NiCuZn2 [Pmmm]; AM05; mean density of states in a window of roughly ±0.2 eV centred on E_F 0.391 states/eV per atom; avg. Fermi velocity v_F 6.706 10⁵ m/s; G_H 49.96 GPa; Hill Young's modulus E_H 135.0 GPa; Hill-averaged Poisson ratio 0.351; longitudinal sound velocity v_l (polycrystalline) 4.965 km/s
B-phase VO2; MACE-MPA-0 (machine-learned potential); volume per atom 12.0 A^3/atom [experiment: volume = 11.42 Å³/atom (diffraction)]
Sn2Zn3O5 [Imm2]; SevenNet-l3i5 (machine-learned potential); bulk modulus B_0 73 GPa
ScInN2 [R-3m]; DFT-PBEsol; electron band mass 0.71 m0
AlGaB2N4 [Amm2], +1% uniaxial strain along [001]; PW91; harmonic mean of the directional hole effective masses 0.639 m0
Ta2O5 [Pmmn], +3% biaxial strain in the (100) plane, other dimensions held; PET-OMat-S+D3(BJ) (machine-learned potential) (remark: doubtful); E_strained − E_unstrained 32.56 meV atom⁻¹; half-trace of the in-plane stress tensor (compression negative) 10.93 GPa
Sn3S5Se [P3m1]; DFT-HSE06; calculated band gap 1.48 eV
Ni2AuInSb [P3m1]; DFT-PBE (remark: doubtful: it includes the strain energy of another functional's geometry); E_form -0.13 eV per atom
Pd2BiSn [P-6m2]; DFT-PBE; total DOS at the Fermi energy 0.424 states/eV per atom; avg. Fermi velocity v_F 7.740 10⁵ m/s
SnO2 [C2/c]; mBJ; calculated lowest direct band-gap energy E_dir 2.666 eV [experiment: SnO2 (P42/mnm): band gap = 3.6 eV (300 K, optical)]
NbNi9In2 [P4/mmm]; DFT-PBEsol; E_form -0.20 eV per atom
SnGeSi [Imma]; DFT-PBE; calculated band gap 0.00 eV